Computed values

Crystal & Symmetry & Case & Theory & Result & measured \\
\hline
wurtzite BAs & P63mc & - & r2SCAN+rVV10 & bulk modulus B0 144 GPa & BAs (cubic, F-43m): bulk modulus = 148 GPa \\
Pt₂Ga₂O₇ & No. 10 & - & HSE06 & lattice thermal conductivity κa at room temperature (Boltzmann transport, HSE06 hybrid functional) 7.82 W/(m·K); b-axis lattice thermal conductivity at room temperature (HSE06, phonon BTE) 22.76 W/(m·K); κL,c (300 K, BTE, HSE06) 7.44 W/(m·K); thermal-conductivity-weighted median phonon mean free path at room temperature from HSE06 BTE calculations 54.9 nm; Tr(κL)/3 of the isotope-pure crystal at room temperature from the phonon Boltzmann equation with HSE06 12.73 W/(m·K); fraction of the scattering of heat-carrying phonons arising from four-phonon (4ph) processes in an HSE06 Boltzmann transport calculation at room temperature 4.8 % & - \\
KNaGa₂Bi₂Sb₆ & No. 31 & temperature: 600, bands: hse06, carriers: electrons, doping: 19 & strained cells' stresses (r2SCAN+rVV10) & longitudinal elastic constant supplied to AMSET 49 GPa & - \\
ScGaTi₂NbSbO₁₂ & No. 8 & gap: G0W0, wavelength: 193, period: 100, width: 30, height: 150 & r2SCAN with the gap of G0W0 from r2SCAN, with independent particles & real part of the film's complex refractive index at 193 nm 2.40; 193 nm k value of the film 1.29 & - \\
Ga2TeSe & P63mc & - & HSE06 & calculated energy band gap 1.24 eV & GaTe0.5Se0.5 (alloy, monoclinic, C2/m): band gap = 1.8 eV (nanostructure, photoluminescence) \\
K₂PrSbS₄ & No. 4 & (102) slab & r2SCAN+rVV10 & surface energy σ 0.43 J m⁻² & - \\
CaPb3Se3S & Pm-3m & - & r2SCAN+rVV10 & density ρ 7.00 g/cc; energy above the convex hull of competing phases 50 meV per atom; energy of cohesion 3.91 eV per atom & - \\
MnPd₂F₆ & No. 12 & - & r2SCANh & E_form -1.99 eV per atom & - \\
BS & No. 12 & - & optB86b-vdW & E_form -0.44 eV per atom & - \\
Y₂Au₃Al₅ & No. 36 & element: Al & r2SCAN, harmonic & square root of the one-axis MSD of aluminum atoms at 298 K calculated with the r²SCAN functional 0.091 Å & - \\
LiBiTe₂ & No. 166 & - & r2SCAN+rVV10 & rigidity modulus 21 GPa; Young's modulus 52 GPa & - \\
PdPtS2 & Pmmm & temperature: 300 & Boltzmann equation in r2SCAN & directionally averaged lattice contribution to the thermal conductivity at room temperature (DFT, r2SCAN) 51.0 W/(m·K); smallest principal value of the lattice thermal conductivity tensor at room temperature from the Boltzmann transport equation with r²SCAN 41.31 W/(m·K); ratio of largest to smallest principal lattice thermal conductivity at room temperature from the phonon Boltzmann equation at the r²SCAN level 1.64; average relative linewidth ⟨Γ/ω⟩ at room temperature from the r2SCAN phonon Boltzmann equation 0.29 %; off-diagonal share of the lattice thermal conductivity at room temperature from r2SCAN Boltzmann transport 0.10 % & - \\
Tl₂Ti₂O₇ & No. 11 & - & r2SCAN with the gap of HSE06, with independent particles & 248 nm k value of the film 1.54; real part of the film's complex refractive index at 248 nm 2.96 & - \\
Sr2BiCoTi2O9 & P-3m1 & - & r2SCAN+rVV10 & bulk modulus B0 200 GPa & - \\
Mg₃W₂Mo₃N₁₀ & No. 160 & - & r2SCAN & E_form -0.85 eV per atom & - \\
Li₅Al₁₀Nb₃V₂N₂₀ & No. 4 & - & r2SCAN, at 0 K, by one route & spontaneous polarization 123.4 μC/cm2 & - \\
SeO₂ & No. 19 & - & r2SCAN+rVV10 & magnetic moment per atom 0.00 μB/atom & - \\
InAlF₆ & No. 149 & - & r2SCAN & density ρ 4.51 g/cc; energy above the convex hull of competing phases 17 meV per atom; energy of cohesion 4.73 eV per atom & - \\
Ge₂Se₃ & No. 63 & - & r2SCAN+rVV10 & average volume per atom 27.9 Å^3/atom & - \\
HfTiO₄ & No. 2 & - & r2SCAN & bulk modulus B0 183 GPa & HfTiO4 (columbite-type (alpha-PbO2), disordered cations, Pbcn): bulk modulus = 147 GPa (ceramic, 300 K, high-pressure x-ray diffraction) \\
WMoO₆ & No. 146 & - & r2SCAN+U & E_form -2.03 eV per atom & - \\
AsTe₂ & No. 14 & - & r2SCAN+rVV10 & rigidity modulus 11 GPa; Young's modulus 29 GPa & - \\
Na₄Li₃Mo₃O₁₂Cl & No. 218 & - & r2SCAN & density ρ 2.58 g/cc; energy above the convex hull of competing phases 28 meV per atom; energy of cohesion 4.90 eV per atom & - \\
Ca₂Ga₂O₅ & No. 46 & - & r2SCAN & maximum thickness-extensional electromechanical coupling k_t² 2.2 %; maximum longitudinal piezoelectric coefficient d33 6.1 pC/N; maximum longitudinal piezoelectric stress coefficient 0.92 C/m²; maximum e31,f 1.04 C/m²; highest longitudinal piezoelectric g constant 38.2 mV m/N; maximum piezoelectric energy-harvesting FOM (e31,f)²/(ε_0ε_r) 7.0 GPa & - \\